| Crystal | Space group | Case | measured | Theory | Remark | Result |
|---|---|---|---|---|---|---|
| Er1 P3 Zn3 | #194 | - | - | DFT-r2SCAN | - | formation energy per atom -0.75 eV per atom |
| Mg2 Ru1 Sn1 | #225 | - | - | DFT-r2SCAN | - | calculated energy band gap 0.00 eV |
| BaW2O6 | C2/m | - | - | DFT-HSE06 | - | calculated lowest direct bandgap 2.60 eV; D_calc 7.35 g/cm³; decomposition energy ΔE_d (compound minus competing phases) 56 meV/atom |
| La2 Ni2 Te1 | #187 | - | - | r2SCAN+rVV10 | - | V/N 24.9 Å3/atom |
| In4 Te3 | #58 | - | - | DFT-r2SCAN | - | lattice thermal conductivity along the a axis at 300 K from the Boltzmann transport equation with r2SCAN 0.56 W/m-K; r2SCAN lattice thermal conductivity κ_L in the b direction at 300 K from the phonon Boltzmann equation 0.37 W/m-K; r2SCAN BTE lattice thermal conductivity along c at 300 K 0.88 W/m-K; phonon mean-free-path at a normalised accumulated thermal conductivity of 0.5 at 300 K (Peierls–Boltzmann equation, r²SCAN) 24.4 nm; isotopically pure average lattice thermal conductivity at 300 K (r2SCAN, BTE) 0.61 W/m-K; four-phonon contribution to the total scattering rate of heat-carrying phonons at 300 K (BTE, r2SCAN) 18.2 % |
| Cu2HgO4 | P21/c | - | - | DFT-r2SCAN | - | formation energy per atom -0.49 eV per atom |
| Nb2 Pd1 Te6 | #12 | - | - | r2SCAN+rVV10 | - | formation energy per atom -0.47 eV per atom |
| Rb2 S2 Se1 | #36 | - | - | r2SCAN+rVV10 | - | K_0 20 GPa |
| F6 O4 Pb1 Zr3 | #225 | - | - | r2SCAN with independent particles and HSE06's gap, where absorption reaches 1 per μm | by direct transitions alone, 0.90 eV above the indirect gap | threshold energy hν for an absorption coefficient of 1 per micron 5.00 eV |
| ordered Ta1.5Nb1.5Sn | #155 | (10-10) surface | - | DFT-r2SCAN | - | surface energy per unit area 2.02 J/m² |
| Ca1 Cl1 Fe1 O3 Sr1 | #129 | - | - | DFT-r2SCAN | - | V/N 15.2 Å3/atom |
| SrDy2O4 | Fd-3m | - | - | DFT-r2SCAN | - | highest principal lattice thermal conductivity (LTC) at 600 K from an r2SCAN phonon BTE calculation 6.08 W/m-K |
| Au1 Mg2 | #140 | (211) surface | - | DFT-r2SCAN | - | surface energy per unit area 0.88 J/m² |
| C2 Hf2 Zr1 | #12 | (131) surface | - | DFT-r2SCAN | - | electron work function 3.46 eV |
| ScSeS | P-1 | - | - | DFT-HSE06 | - | calculated lowest direct bandgap 1.86 eV |
| Fe4 Ni5 Zn1 | #123 | - | - | DFT-r2SCAN | the magnetic order is undecided | total magnetic moment per atom 1.44 μ_B/atom |
| ordered Sc0.25Al0.75N | #38 | - | - | DFT-HSE06 | - | calculated energy band gap 4.12 eV |
| Hf1 Mo1 Si1 | #62 | (101) surface | - | r2SCAN+rVV10 | - | electron work function 3.94 eV |
| Si1 Zr2 | #140 | - | density = 6.04 g/cm³ (Al2Cu type) | DFT-r2SCAN | - | D_calc 6.01 g/cm³; decomposition energy ΔE_d (compound minus competing phases) -46 meV/atom; total DOS at the Fermi energy 0.44 per eV per atom |
| NaTbSe2 | R-3m | - | - | PBEsol, with the gap widened to HSE06's | 4f levels left out | electronic part of the relative permittivity after widening the bandgap to that of HSE06 5.5; static dielectric constant ε_0 with a scissor correction to the HSE06 gap 16.1 |
| Mg3 Se1 Te2 | #9 | - | - | G0W0@r2SCAN | - | one-shot GW gap E_g to which the spectrum is adjusted 4.05 eV; calculated fundamental band gap from G₀W₀ 4.05 eV |
| Bi1 Rh1 Te1 | #198 | temperature: 300 | - | Boltzmann equation in the hybrid HSE06 | - | mean phonon thermal conductivity at 300 K from Boltzmann transport with the HSE06 hybrid functional 11.74 W/m-K; smallest eigenvalue of κ_lat (HSE06, phonon BTE, T = 300 K) 11.74 W/m-K; anisotropy factor κ_lat(max)/κ_lat(min) at T = 300 K from the BTE with the HSE06 hybrid functional 1.00; average fractional linewidth Γ/ω at T = 300 K from the HSE06 phonon BTE 0.32 % |
| Ag2 Cd1 Ge1 Se1 Te3 | #8 | (010) surface | - | r2SCAN+rVV10 | perhaps lowered by a distortion | surface energy per unit area 0.49 J/m² |
| Ba1 O3 Zn2 | #71 | (011) surface | - | DFT-PBEsol | - | ionization energy 3.33 eV |
| As3 Cu1 Ge2 | #9 | - | - | r2SCAN+rVV10 | - | total magnetic moment per atom 0.00 μ_B/atom |
| LiMnAsO4 | Pnma | - | - | r2SCAN+U | - | D_calc 4.10 g/cm³; decomposition energy ΔE_d (compound minus competing phases) -5 meV/atom |
| ordered chalcopyrite ZnSnP2 | - | temperature: 300 | thermal conductivity = 4.2 W/(m K) (polycrystal, 300 K, flash thermal diffusivity) | DFT-PBEsol | - | phonon thermal conductivity κ_ph in the best heat-conducting direction at 300 K (Boltzmann transport, PBEsol functional) 39.93 W/m-K; average lattice thermal conductivity of the isotopically pure crystal at 300 K (BTE, PBEsol) 44.88 W/m-K; relative contribution of four-phonon processes to the scattering of heat-carrying modes at 300 K, from the Boltzmann transport equation with the PBEsol functional 19.9 %; phonon mean free path at 50% cumulative lattice thermal conductivity at 300 K (BTE, PBEsol) 497.7 nm; a-axis lattice thermal conductivity at 300 K (BTE, PBEsol) 38.56 W/m-K; BTE-calculated LTC parallel to the b axis at 300 K using the PBEsol functional 38.56 W/m-K |
| F1 N1 Th1 | #166 | - | band gap = 3.0 eV (approximate experimental value) | DFT-HSE06 | - | calculated energy band gap 3.29 eV |
| Ca2 O9 Pb1 Si3 | #2 | - | density = 4.31 g/cm³ (margarosanite) | DFT-r2SCAN | - | D_calc 4.35 g/cm³; decomposition energy ΔE_d (compound minus competing phases) -4 meV/atom; E_coh 6.08 eV per atom |
| Ca6N3I2Cl | P-3m1 | - | - | DFT-r2SCAN | - | formation energy per atom -1.52 eV per atom |
| Hg2 Mg1 Te3 | #44 | - | - | DFT-HSE06 | - | calculated energy band gap 1.00 eV |
| B2 Ba1 Hf1 O6 | #167 | - | - | DFT-r2SCAN | - | r2SCAN electronic dielectric constant 3.20 |